PBEsol run on barium nickelate (BaNiO3) in Pm-3m (remark: doubtful) finished: spin polarization P close to the Fermi level = -41.65 %
HSEsol run on Mo2Co3Cu in R-3m finished: spin polarization P close to the Fermi level = -17.27 %, largest on-site spin moment = 2.153 μB
PBEsol run on CrPb2 in P6_422 finished: spin polarization P close to the Fermi level = -3.47 %, largest on-site spin moment = 3.787 μB
HSE06 run on Au2CrO2 in P-3m1, (0001) plane strained biaxially by +0.5% finished: spin polarization P close to the Fermi level = 75.65 %, largest on-site spin moment = 2.591 μB, energy difference ΔE with respect to the unstrained lattice = 0.519 meV atom⁻¹, half-trace of the in-plane stress tensor (compression negative) = 1.349 GPa
r2SCAN run on Nb4Rh4Bi3Sb in P-43m finished: spin polarization P close to the Fermi level = 70.41 %
PBEsol run on ordered EuS0.25Se0.5Te0.25 in Cmmm finished: spin polarization P close to the Fermi level = 93.94 %, largest on-site spin moment = 6.773 μB
PBEsol run on Y2TiIn2 in Immm finished: spin polarization P close to the Fermi level = 10.60 %, G_H = 33.52 GPa, Young's modulus E in the Hill approximation = 86.71 GPa, ħω_p (directional average) = 2.123 eV, direction-averaged resistivity scaling figure of merit (ρ_0λ) = 28.60 10⁻¹⁶ Ω m², ν_H = 0.293
r2SCAN run on NiPt3 in Pm-3m, on the lattice of TaPt3 (remark: doubtful) finished: spin polarization P close to the Fermi level = -49.65 %
r2SCAN run on CaCrF6 in R-3m, on the lattice of SrCrF6 finished: spin polarization P close to the Fermi level = 100 %, largest on-site spin moment = 1.804 μB
r2SCAN run on SrMoF6 in R-3 finished: spin polarization P close to the Fermi level = 100 %, largest on-site spin moment = 1.296 μB
r2SCAN run on TiV2CN2 in P3m1 finished: spin polarization P close to the Fermi level = -28.81 %, largest on-site spin moment = 0.513 μB
r2SCAN run on Mn2CoSn in F-43m, (111) plane strained biaxially by -1% (remark: doubtful: the run may have ended in a false, metastable or unconverged electronic or spin state) finished: spin polarization P close to the Fermi level = 12.29 %, largest on-site spin moment = 3.905 μB
rVV10 run on TiCoGe in P-62m, (0001) plane strained biaxially by +3.6% finished: spin polarization P close to the Fermi level = 3.96 %, largest on-site spin moment = 0.543 μB, energy difference ΔE with respect to the unstrained lattice = 15.57 meV atom⁻¹, half-trace of the in-plane stress tensor (compression negative) = 4.615 GPa
r2SCAN run on Sr3CoO6 in C2/m, at the lattice parameters of Ba3CoO6 finished: spin polarization P close to the Fermi level = -99.72 %, largest on-site spin moment = 1.732 μB
OFR2 run on Ta3Cr in P4/mmm, at the lattice parameters of Ta3W finished: spin polarization P close to the Fermi level = -25.86 %, largest on-site spin moment = 1.317 μB
HSE06 run on Co6ZnGaGe4 in P6/mmm finished: spin polarization P close to the Fermi level = -35.39 %
optB88-vdW run on InCrO2 in R-3m, (11-20) plane strained biaxially by +1.5% (remark: doubtful) finished: spin polarization P close to the Fermi level = 66.48 %
WC run on MnCuZn6 in P4/mmm, (001) plane strained biaxially by +2% (remark: doubtful) finished: spin polarization P close to the Fermi level = -27.37 %
PBEsol run on Ni2CuAg5 in P2/m (remark: doubtful) finished: spin polarization P close to the Fermi level = -20.54 %
PBEsol run on Ti2CuPd5 in I4/mmm, -3.6% biaxial strain in (001), no Poisson relaxation finished: spin polarization P close to the Fermi level = 32.25 %, energy difference ΔE with respect to the unstrained lattice = 55.82 meV atom⁻¹, half-trace of the in-plane stress tensor (compression negative) = -19.29 GPa
rMS-RPBEl run on ZrIrPtNi in Pmmm finished: spin polarization P close to the Fermi level = -43.24 %, largest on-site spin moment = 0.456 μB
PBEsol run on iron monoaluminide (FeAl) in Imma, P = 4 GPa (remark: doubtful: the cells may differ in a second way, such as a distortion that only some of them made, so their differences needn't come from the stated change) finished: spin polarization P close to the Fermi level = -15.73 %
LDA run on TiFeCoSi in F-43m, (001) plane strained biaxially by +0.75% (remark: doubtful: the smearing may have much effect on the result) finished: spin polarization P close to the Fermi level = 57.91 %, largest on-site spin moment = 0.531 μB
r2SCAN run on ErFe2Si2 in I4/mmm, +2% biaxial strain in the (001) plane, other dimensions held finished: spin polarization P close to the Fermi level = -60.11 %, largest on-site spin moment = 2.853 μB
r2SCAN run on W3TiC4 in P-6m2 finished: spin polarization P close to the Fermi level = 34.97 %
r2SCAN run on KTiF2Cl2 in P4/mmm finished: spin polarization P close to the Fermi level = 99.54 %, largest on-site spin moment = 0.768 μB
r2SCAN run on ScCo4Au in F-43m finished: spin polarization P close to the Fermi level = -67.01 %, largest on-site spin moment = 1.855 μB
r2SCAN run on FeIr7 in Fm-3m, P = 5 GPa (remark: not the ground state) finished: spin polarization P close to the Fermi level = -0.33 %, largest on-site spin moment = 3.481 μB
HSE06 run on Y2MoO2 in I4/mmm (remark: not the ground state; doubtful) finished: spin polarization P close to the Fermi level = -64.49 %
PBEsol run on triclinic copper tungstate in P-1 (remark: not the ground state) finished: spin polarization P close to the Fermi level = -23.52 %, largest on-site spin moment = 0.607 μB [experiment: ordered moment 0.67 μB (for Cu)]
HSE06 run on EuInAlGe2 in P3m1 finished: spin polarization P close to the Fermi level = 34.07 %, G_H = 32.48 GPa, Young's modulus E in the Hill approximation = 80.81 GPa, elastic stiffness coefficient c11 = 113.5 GPa, elastic stiffness coefficient c12 = 37.36 GPa, elastic stiffness coefficient c13 = 25.05 GPa
r2SCAN run on Dy4Ni4BiSb3 in P-43m finished: spin polarization P close to the Fermi level = -79.96 %, largest on-site spin moment = 4.935 μB